{"compound": "InGa₃Al₂N₆", "space_group": "P31m", "method": "HSE", "length of lattice vector a [Å]": 5.569, "c [Å]": 5.183}
{"compound": "In2Ge2O7", "space_group": "Fd-3m", "system": "B substituting for Ge, 1 in 8", "method": "r²SCAN", "length of lattice vector a [Å]": 9.759, "average distance from the dopant site to its 6 nearest neighbors [Å]": 2.115, "atomic volume change ΔΩ/Ω_0 [%]": 0.624}
{"compound": "Sc₂HfP₂", "space_group": "P4/mbm", "method": "r²SCAN", "length of lattice vector a [Å]": 6.998, "c [Å]": 3.639, "crystallographic density D_x [g/cc]": 6.155, "average nearest-neighbor distance [Å]": 2.652, "shortest interatomic distance [Å]": 2.647}
{"compound": "ordered Cu₂ZnSnTe₀.₅S₂.₅Se", "space_group": "P1", "system": "middle pair", "method": "HSE", "length of lattice vector a [Å]": 7.942, "b lattice parameter [Å]": 10.49, "c [Å]": 10.48, "closest separation of the Te atom pair [Å]": 4.266}
{"compound": "Fe₂Ni₃Cu", "space_group": "P4/mmm", "method": "r²SCAN", "length of lattice vector a [Å]": 2.515, "c [Å]": 10.52, "crystallographic density D_x [g/cc]": 8.769, "average nearest-neighbor distance [Å]": 2.493, "shortest interatomic distance [Å]": 2.489}
{"compound": "Mg₂TaPt₃", "space_group": "P4/mmm", "system": "Zn atom occupying a Mg lattice site, 1 in 8", "method": "r²SCAN", "length of lattice vector a [Å]": 2.890, "c [Å]": 11.21, "average distance from the dopant site to its 12 nearest neighbors [Å]": 2.781, "atomic volume change ΔΩ/Ω_0 [%]": -0.828}
{"compound": "MnCo₄Ge₆", "space_group": "I4̄2m", "method": "r²SCAN", "length of lattice vector a [Å]": 6.079, "c [Å]": 8.579}
{"compound": "InGa2AlSb4", "space_group": "I-4", "system": "B substituting for Al, 1 in 4", "method": "r²SCAN", "length of lattice vector a [Å]": 6.205, "c [Å]": 12.35, "average distance from the dopant site to its 4 nearest neighbors [Å]": 2.386, "atomic volume change ΔΩ/Ω_0 [%]": -2.667}
{"compound": "Ca₃Ag₈", "space_group": "Im3̄m", "system": "Sr atom occupying a Ca lattice site, 16.7% Sr", "method": "r²SCAN", "length of lattice vector a [Å]": 9.960, "average distance from the dopant site to its 12 nearest neighbors [Å]": 3.416, "atomic volume change ΔΩ/Ω_0 [%]": 1.369}
{"compound": "Ga2GeO5", "space_group": "Cmcm", "method": "r²SCAN", "length of lattice vector a [Å]": 3.664, "b lattice parameter [Å]": 9.784, "c [Å]": 9.606, "crystallographic density D_x [g/cc]": 5.633, "average nearest-neighbor distance [Å]": 1.875, "mean nearest-neighbour (NN) distance of gallium for a coordination number of 6 [Å]": 2.015, "lab value": "Ga2GeO5 (Pnnm): density = 4.98 g/cm³"}
{"compound": "Sr₃GeN₃", "space_group": "R3̄", "method": "r²SCAN", "length of lattice vector a [Å]": 9.676, "c [Å]": 9.802, "lab value": "a = 9.665 Å (single crystal, single-crystal X-ray diffraction)"}
{"compound": "V₂O₃", "space_group": "R3̄", "method": "GGA-PBEsol", "length of lattice vector a [Å]": 4.767, "c [Å]": 14.76, "crystallographic density D_x [g/cc]": 5.139, "average nearest-neighbor distance [Å]": 1.958, "shortest interatomic distance [Å]": 1.951, "lab value": "V2O3 (karelianite, R-3c): density = 5.0216 g/cm³ (X-ray density)"}
{"compound": "monoclinic ZrO₂", "system": "Rh atom occupying a Zr lattice site, 1 in 8", "method": "GGA-PBEsol", "length of lattice vector a [Å]": 5.123, "b lattice parameter [Å]": 5.133, "c [Å]": 5.328, "average distance from the dopant site to its 7 nearest neighbors [Å]": 2.146, "atomic volume change ΔΩ/Ω_0 [%]": -0.699}
{"compound": "V₂FeIr₉", "space_group": "P4/mmm", "method": "GGA-PBEsol", "remark": "not the ground state", "length of lattice vector a [Å]": 3.789, "c [Å]": 11.37}
{"compound": "TiSi2-type RuAl₂", "system": "Mn atom occupying a Ru lattice site, 25% Mn", "method": "r²SCAN", "length of lattice vector a [Å]": 4.699, "b lattice parameter [Å]": 7.994, "c [Å]": 8.778, "average distance from the dopant site to its 10 nearest neighbors [Å]": 2.640, "atomic volume change ΔΩ/Ω_0 [%]": -0.040}
{"compound": "Mn2B", "space_group": "I4/mcm", "system": "V substituting for Mn, 1 in 16", "method": "GGA-PBEsol", "length of lattice vector a [Å]": 5.018, "c [Å]": 4.098, "average distance from the dopant site to its 15 nearest neighbors [Å]": 2.468, "atomic volume change ΔΩ/Ω_0 [%]": 1.187}
{"compound": "Ru₂B₃", "space_group": "P6₃/mmc", "system": "Ga atom occupying a B lattice site (3-fold site), 4.17% Ga", "method": "r²SCAN", "length of lattice vector a [Å]": 2.935, "c [Å]": 12.87, "average distance from the dopant site to its 3 nearest neighbors [Å]": 2.048, "atomic volume change ΔΩ/Ω_0 [%]": 2.631}
{"compound": "SrPtIn4", "space_group": "Cmcm", "method": "r²SCAN", "length of lattice vector a [Å]": 4.586, "b lattice parameter [Å]": 17.12, "c [Å]": 7.527, "crystallographic density D_x [g/cc]": 8.338, "average nearest-neighbor distance [Å]": 2.890, "shortest interatomic distance [Å]": 2.680}
{"compound": "C14 TaCo2", "space_group": "P63/mmc", "system": "Hf substituting for Co (site 1 of 2), 1 in 24", "method": "r²SCAN", "length of lattice vector a [Å]": 4.838, "c [Å]": 7.768, "average distance from the dopant site to its 6 nearest neighbors [Å]": 2.525, "atomic volume change ΔΩ/Ω_0 [%]": 2.307}
{"compound": "ordered Mg₃Ga₀.₅Al₀.₅", "space_group": "P4/mmm", "method": "r²SCAN", "length of lattice vector a [Å]": 4.361, "c [Å]": 8.584}
{"compound": "Mn5Si3-type Nb₅Si₃", "system": "vanadium atom occupying a Si lattice site, 1 in 12", "method": "r²SCAN", "length of lattice vector a [Å]": 7.546, "c [Å]": 5.261, "average distance from the dopant site to its 11 nearest neighbors [Å]": 2.764, "atomic volume change ΔΩ/Ω_0 [%]": 0.591}
{"compound": "CaPt₂O₄", "space_group": "P4₂/mmc", "system": "Pb atom occupying a Pt lattice site, 1 in 8", "method": "r²SCAN", "length of lattice vector a [Å]": 5.797, "c [Å]": 5.720, "average distance from the dopant site to its 4 nearest neighbors [Å]": 2.164, "atomic volume change ΔΩ/Ω_0 [%]": 4.094}
{"compound": "GdH₂O₂Cl", "space_group": "P2₁/m", "system": "Zr atom occupying a Gd lattice site, 1 in 4", "method": "GGA-PBEsol", "length of lattice vector a [Å]": 6.177, "b lattice parameter [Å]": 3.612, "c [Å]": 6.487, "average distance from the dopant site to its 6 nearest neighbors [Å]": 2.227, "atomic volume change ΔΩ/Ω_0 [%]": -1.608}
{"compound": "ScAu", "space_group": "Pm-3m", "method": "r²SCAN", "length of lattice vector a [Å]": 3.382, "crystallographic density D_x [g/cc]": 10.38, "average nearest-neighbor distance [Å]": 2.929, "shortest interatomic distance [Å]": 2.929, "lab value": "a = 3.369 Å (experimental lattice constant quoted from earlier work)"}
{"compound": "ordered PbZr₀.₅Ti₀.₅O₃", "space_group": "Cm", "method": "HSE", "length of lattice vector a [Å]": 5.975, "b lattice parameter [Å]": 5.796, "c [Å]": 7.952}
{"compound": "TiS3", "space_group": "P21/m", "system": "Ga substituting for Ti, 1 in 8", "method": "r2SCAN+D3(BJ)", "length of lattice vector a [Å]": 5.015, "b lattice parameter [Å]": 3.435, "c [Å]": 8.864, "average distance from the dopant site to its 8 nearest neighbors [Å]": 2.712, "atomic volume change ΔΩ/Ω_0 [%]": 2.719}
{"compound": "BaSb₂P", "space_group": "C2/m", "method": "r²SCAN", "length of lattice vector a [Å]": 12.40, "b lattice parameter [Å]": 8.610, "c [Å]": 5.352}
{"compound": "ScTi₃", "space_group": "Pmmn", "method": "r²SCAN", "length of lattice vector a [Å]": 4.707, "b lattice parameter [Å]": 6.059, "c [Å]": 5.285}
{"compound": "B₄PAs₂Sb", "space_group": "R3m", "method": "r²SCAN", "length of lattice vector a [Å]": 3.426, "c [Å]": 33.65}
{"compound": "Ru2ZnO6", "space_group": "P42/mnm", "method": "r²SCAN", "length of lattice vector a [Å]": 4.538, "c [Å]": 9.151}
{"compound": "RhAg3Zn4", "space_group": "P4/mmm", "method": "r²SCAN", "length of lattice vector a [Å]": 3.066, "c [Å]": 12.70}
{"compound": "ordered In₀.₇₅Al₀.₂₅As₀.₅Sb₀.₅", "space_group": "P3m1", "system": "Se atom occupying a Sb lattice site (site 2 of 2), 1 in 8", "method": "r²SCAN", "length of lattice vector a [Å]": 4.387, "c [Å]": 14.47, "average distance from the dopant site to its 4 nearest neighbors [Å]": 2.760, "atomic volume change ΔΩ/Ω_0 [%]": -0.451}